r2SCAN+U run on Tl7Fe2F11 (space group C2/m) finished: calculated band gap = 1.59 eV
r2SCAN+rVV10 run on NiAs-type rhodium monotelluride finished: calculated band gap = 0.00 eV
hybrid DFT (HSE06) run on Li2 S4 Si1 Sr1 (space group I-42m) finished: calculated band gap = 3.76 eV [measured: band gap 3.94 eV (powder, 295 K, diffuse reflectance)]
r2SCAN+U run on VO2 (vanadium dioxide) (space group P63/m) finished: calculated band gap = 1.35 eV [measured: VO2 (P21/c): optical gap 0.6 eV (threshold of d-d transitions, optical absorption)]
DFT (r2SCAN) run on Ca1 Cs2 I6 Y1 (space group P-6m2) finished: calculated band gap = 0.66 eV
hybrid DFT (HSE06) run on Na2 O2 Zn1 (space group Pbcn) finished: calculated band gap = 3.14 eV
DFT (r2SCAN) run on NpPuB8 (space group Cmmm) finished: calculated band gap = 0.00 eV
DFT (r2SCAN) run on N2 Na1 V1 (space group P4/nmm) finished: calculated band gap = 0.07 eV